Experiment gives MnS (F-43m) at ambient pressure a volume of 21.95 Å³/atom (diffraction). We ran DFT-PBE on MnS (P4/nmm) (at 2 GPa) and found that its V/N is 16.7 Å³ per atom. Experimentally, unstrained Ga2S3 (Cc) has a band gap of 3.2 eV. When Ga2S3 (P-3m1) (lattice parameters set to In2S3 values) is calculated with PBE0, the calculated band gap is 1.39 eV. When LaLuAl2O6 (P4/mmm) (4.5 GPa) is calculated with rSCAN, the reciprocal of the direction-averaged inverse hole effective mass is 1.345 mₑ. When chalcopyrite BeSiN2 (I-42d) (-1.6% uniaxial strain along [001]) is calculated with MACE-MPA-0 (machine-learned potential), the strain energy per atom is 2.046 meV atom⁻¹ and the uniaxial stress σ (positive in tension) is -4.767 GPa.